Hf2CSi [Imm2] by r2SCAN meta-GGA -> energy of formation -0.34 eV/atom
SrInGe [Pnma], uniaxial strain ε = +3% along [100] by revPBE -> theoretical band gap 0.00 eV
PbCdS2 [Cm], -1.5% uniaxial strain along [001] by PET-OMat-S (machine-learned potential) -> energy relative to the unstrained cell 0.948 meV/atom, uniaxial stress, positive in tension -0.860 GPa
Co3Ni3Sn4TeS3 [Cm], uniaxial strain ε = -0.8% along [010] by DFT (PBEsol) -> longest distance from Sn to its first shell of neighbours 3.290 Å, mean transverse strain 0.211 %
CoNb3S6 [P6322], (0001) in-plane biaxial strain of +1.5% by SevenNet-0 (machine-learned potential) -> energy relative to the unstrained cell 5.306 meV/atom, mean in-plane stress, positive in tension 3.268 GPa
Ni4AgCuSn2 [R-3m], +2.25% uniaxial strain along [0001], other dimensions held by PET-OMat-S (machine-learned potential) -> energy relative to the unstrained cell 4.524 meV/atom, uniaxial stress, positive in tension 4.344 GPa
K2Ca2AsP [P4mm] by DFT-LDA -> volume 30.4 Å³/atom
NaPbI3 [Pm-3m] by WC -> theoretical band gap 1.12 eV
ZnCdGeO3 [P4mm] by MACE-MPA-0 (machine-learned potential) (remark: doubtful: it includes the strain energy of another functional's geometry) -> energy of formation -0.99 eV/atom
Al8P5As2Sb [R3m] by DFT (PBEsol) -> volume 22.0 Å³/atom
ordered In0.5Al0.5As [P3m1], uniaxial strain ε = +1.2% along [0001] by DFT (PBEsol) -> hole mass (harmonic mean over directions) 0.114 m_e, energy relative to the unstrained cell 1.281 meV/atom, uniaxial stress, positive in tension 1.354 GPa
ordered Si0.5Ge2.5P4 [Pm] by DFT (PBE) -> volume 23.3 Å³/atom
Ga6PAs3Sb2 [P3m1] by r2SCAN meta-GGA -> density of states within about 0.4 eV of the Fermi level 0.398 states/eV per atom
Al2PBr [P-6m2], under 2 GPa by DFT-LDA -> theoretical band gap 0.00 eV
Cu2MnGeS4 [Pmn21], +3% shear strain between [001] and [100] by DFT (PBE) -> largest spin moment on one atom 4.151 μB, energy relative to the unstrained cell 1.261 meV/atom, shear stress 0.691 GPa; vs experiment: unstrained Cu2MnGeS4 (Pmn21): ordered moment 4.3 μB (for Mn, neutron diffraction)
V2TaMoS8 [P-6m2] by PBE+D3(BJ) -> energy of formation -1.03 eV/atom
B1 titanium carbide, under 2.5 GPa by AM05 -> density of states within about 0.2 eV of the Fermi level 0.150 states/eV per atom, Drude plasma energy (mean over directions) 3.580 eV, resistivity times mean free path, ρλ (mean over directions) 23.93 10⁻¹⁶ Ω m²
CdTiH3F3 [Pmmm] by DFT (PBE) -> density of states within about 0.2 eV of the Fermi level 0.121 states/eV per atom, spin polarisation near the Fermi level 69.69 %, largest spin moment on one atom 0.370 μB
Cu2RhCoAl4 [P4/mmm] by SevenNet-l3i5 (machine-learned potential) -> lowest optical phonon at the zone centre (negative if imaginary) 18.30 cm⁻¹
Pt2NCl [P42] by SevenNet-l3i5 (machine-learned potential) -> lowest optical phonon at the zone centre (negative if imaginary) 22.57 cm⁻¹
NbWTe4 [P-6m2] by rev-vdW-DF2 -> energy of formation -0.23 eV/atom
In4AlGaAs2Sb4 [Cm], (010) in-plane biaxial strain of +1% by PBE+D3(BJ) -> theoretical band gap 0.00 eV
CuAu-ordered Ga2SbAs [P-4m2], +0.75% biaxial strain in the (100) plane by B3LYP (remark: doubtful: the run may have ended in a false, metastable or unconverged electronic or spin state) -> theoretical smallest direct gap 0.158 eV; vs experiment: unstrained GaAs0.5Sb0.5 (alloy, F-43m): band gap 0.81 eV
WVC2 [Pmm2] by vdW-DF-C09 -> lowest optical phonon at the zone centre (negative if imaginary) 212.0 cm⁻¹
Na2SrSiS4 [P-421m] by r2SCAN meta-GGA -> energy relative to the I-42m order 83.80 meV/atom
kesterite-type CNTSe, +1.5% (110) biaxial strain, out-of-plane dimension fixed by PET-OMat-S (machine-learned potential) -> energy relative to the unstrained cell 4.267 meV/atom, mean in-plane stress, positive in tension 1.952 GPa
Pb2LaNbO6 [Fm-3m] by HSE06@PBE -> theoretical smallest direct gap 2.850 eV
AuAgPb3 [C2] by r2SCAN meta-GGA -> shortest distance from Pb to its first shell of neighbours 2.892 Å, longest distance from Pb to its first shell of neighbours 3.708 Å
W2AuAl5 [P4/mmm] by DFT-LDA (remark: doubtful) -> density of states within about 0.2 eV of the Fermi level 0.219 states/eV per atom
Y2Fe5Ni5 [Amm2], (001) in-plane biaxial strain of +3% by DFT (PBE) -> volume 14.6 Å³/atom
ordered In0.4Ga0.6As [Imm2], -2.4% (001) biaxial strain, out-of-plane dimension fixed by PET-OMAD-S (machine-learned potential) -> energy relative to the unstrained cell 12.28 meV/atom, mean in-plane stress, positive in tension -3.505 GPa
Mg2CdCaO4 [Cm] by SCAN -> hole mass (harmonic mean over directions) 2.527 m_e